With DFT-PBE, we obtain for a (100) slab of orthorhombic GaAl$_{4}$P$_{3}$As$_{2}$ [Imm2, no. 44] (7.9 Å thick film) an electron affinity of 4.2 eV. Calculations on a neutral Se vacancy (site 3 of 4) in WMo3S4Se4 [P3m1] (36-atom cell, from the pure elements) with optB88-vdW (remark: doubtful: it includes the strain energy of another functional's geometry) yield an E$_{f}$ of 2.4 eV. With DFT-PBE, we obtain for a (110) slab of cubic NbC [F$\bar{4}$3m, no. 216] (5.1 Å thick film) an average nearest-neighbour interatomic distance of 2.037 angstrom, a film thickness measured between the outermost atomic centers of 3.547 angstrom and a minimum atomic pair distance r$_{min}$ of 2.018 angstrom. With PET-OMAD-S (machine-learned potential), we obtain for Pb substituting for In (site 1 of 2) in In2GaAlSb4 [P3m1] (under -2.4% of biaxial strain in the (0001) plane (on the ordered crystal's own axes), 1 in 8) a substitutional energy of 0.8 eV. With DFT (LDA), we obtain for monoclinic HfTiS$_{2}$Se$_{2}$ [Pm, no. 6] a D(E) averaged from about 0.4 eV below to about 0.4 eV above E$_{F}$ of 0.214 states/eV per atom. With DFT-r2SCAN, we obtain for rhombohedral GaAl$_{5}$N$_{6}$ [R3, no. 146] an a-axis length of 5.400 angstrom and a c-axis lattice parameter of 15.05 angstrom. Calculations on a (100) slab of tetragonal HfSnO$_{4}$ [P$\bar{4}$2$_{1}$m, no. 113] (4.8 Å thick film) with DFT-PBEsol yield an ionization potential of 7.8 eV. With BLYP, we obtain for Sr2HfZrS4O2 [C2/m] a computed energy gap of 1.0 eV. With DFT-PBEsol, we obtain for a (100) slab of tetragonal HfSiSe [P4/nmm, no. 129] (8.9 Å thick film) (remark: doubtful: it includes the strain energy of another functional's geometry) a surface energy per unit area of 1.9 J/m². Calculations on a sulfur dopant on a nitrogen site (next to 4 Mo and 2 W) in orthorhombic WMoN$_{2}$ [Pmm2, no. 25] (25% S doping) with AM05 yield a D(E) averaged from about 0.4 eV below to about 0.4 eV above E$_{F}$ of 0.537 states/eV per atom. With DFT-PBE, we obtain for orthorhombic Sr$_{2}$SbVO$_{6}$ [Amm2, no. 38] a computed energy gap of 0.0 eV. With revPBE, we obtain for trigonal HfTa$_{2}$C$_{3}$ [P$\bar{3}$m1, no. 164] (remark: doubtful: it includes the strain energy of another functional's geometry) a formation energy per atom of -0.8 eV/atom. With DFT-r2SCAN, we obtain for iridarsenite (IrAs$_{2}$) a volume of 18 Å³/atom. Experiment gives it a volume of 17.34 Å³/atom (diffraction). Calculations on a (001) slab of rocksalt PbS (14.8 Å thick film) with HSE06@PBE yield a computed energy gap of 1.2 eV. In the lab, bulk PbS (Fm-3m) shows a band gap of 0.41 eV (powder, diffuse reflectance). With DFT-PBE, we obtain for a (11$\bar{2}$0) slab of rhombohedral Al$_{5}$P$_{3}$N$_{2}$ [R3m, no. 160] (5.4 Å thick film) a surface energy per unit area of 0.7 J/m². With PBE+D3(BJ), we obtain for a neutral carbon vacancy (site 2 of 4) in trigonal SnSi$_{3}$C$_{4}$ [P3m1, no. 156] (32-atom supercell) (remark: doubtful: the moment doesn't fit the electron count, so bands are partly filled on this k-mesh) a total magnetization of the cell of 0.920 μB and a max. atomic spin moment m$_{s}$ of 0.578 μB. Calculations on a neutral Ti vacancy in Ti [Fm-3m] (27-atom cell) with DFT-r2SCAN yield an average outward breathing displacement of the defect's nearest neighbours of 0.062 angstrom and a largest displacement of a host atom of 0.062 angstrom. Calculations on the (110) surface of Ag [Fm-3m] (11.7 Å film) with PET-OMat-S (machine-learned potential) yield a surface energy per unit area of 0.8 J/m². Experimentally, Ag (Fm-3m) has a mean surface energy of 1.14 J/m² (crystal-vapor). With MACE-MPA-0 (machine-learned potential), we obtain for a (100) slab of orthorhombic TiPd$_{2}$Ag [Pmmn, no. 59] (6.9 Å thick film) a surface energy per unit area of 1.3 J/m². With revPBE+D3(BJ), we obtain for the (0001) surface of InC [P63/mmc] (10.0 Å film) (remark: doubtful: it includes the strain energy of another functional's geometry) a surface energy per unit area of 0.7 J/m². With DFT-PBE, we obtain for Cl substituting for Se (site 2 of 3) in Hf2ZrSe6 [P-3m1] (1 in 24) (remark: doubtful) a total magnetization of the cell of 0.000 μB and a max. atomic spin moment m$_{s}$ of 0.000 μB. Calculations on a neutral silicon vacancy (site 4 of 4) in monoclinic SnGeSi$_{4}$N$_{8}$ [Pm, no. 6] (28-atom supercell) with PW91 yield a computed largest energy gap near the Fermi level of 1.355 eV and a computed energy gap between occupied and unoccupied states of 0.000 eV. Calculations on hexagonal WN [P6$_{3}$mc, no. 186] with DFT-PBE yield a volume of 12 Å³/atom. Experimentally, WN (P-6m2) has a volume of 10.23 Å³/atom (diffraction). Calculations on orthorhombic Ga$_{2}$AlSb$_{3}$ [Imm2, no. 44] with DFT-PBE yield an a-axis length of 4.412 angstrom, a lattice parameter b of 13.20 angstrom, a c-axis lattice parameter of 6.199 angstrom, a density of 4.892 g/cm3, an average nearest-neighbour interatomic distance of 2.690 angstrom and a minimum atomic pair distance r$_{min}$ of 2.688 angstrom. With DFT (LDA), we obtain for monoclinic W$_{3}$MoS$_{6}$O$_{2}$ [Cm, no. 8] a directionally averaged hole effective mass (harmonic mean) of 0.695 m0. With r2SCAN+rVV10, we obtain for a sheet of SnPb3O4 [I4mm] (2 layers) a cleavage energy E$_{cl}$ of 0.5 J/m². Calculations on a (110) slab of chalcopyrite LiGaSe$_{2}$ (4.2 Å thick film) with DFT-r2SCAN yield a surface energy per unit area of 0.3 J/m². With PET-OMat-S+D3(BJ) (machine-learned potential), we obtain for a 2D sheet of Zr$_{2}$Pt$_{2}$SeS$_{7}$ (remark: doubtful: the cell and its end members may not have kept one structure) a mixing enthalpy ΔH$_{mix}$ with respect to Pt$_{4}$SeS$_{7}$ and Zr$_{4}$SeS$_{7}$ in the same 2D structure of 63.09 meV atom⁻¹. With DFT-PBE, we obtain for Pt a D(E) averaged from about 0.2 eV below to about 0.2 eV above E$_{F}$ of 1.791 states/eV per atom and a mean Fermi velocity ⟨v$_{F}$⟩ of 4.328 10⁵ m/s. With DFT-PBEsol, we obtain for a fluorine dopant on an oxygen site (next to 5 La, 2 O and 1 Sc) in orthorhombic La$_{3}$ScO$_{6}$ [Amm2, no. 38] (8.33% F doping) a total magnetization of the cell of 1 μB and a max. atomic spin moment m$_{s}$ of 0.058 μB. Calculations on a neutral arsenic vacancy (next to 1 Ga and 3 In) in trigonal In$_{2}$GaAs$_{2}$Sb [P3m1, no. 156] (24-atom supercell) with DFT-PBEsol yield a D(E) averaged from about 0.4 eV below to about 0.4 eV above E$_{F}$ of 0.193 states/eV per atom. Calculations on the (100) surface of Zn5S4Te [I-4m2] (3.9 Å film) with DFT-PBEsol (remark: doubtful: the cells may differ in a second way, such as a distortion that only some of them made, so their differences needn't come from the stated change) yield a surface energy per unit area of 0.4 J/m².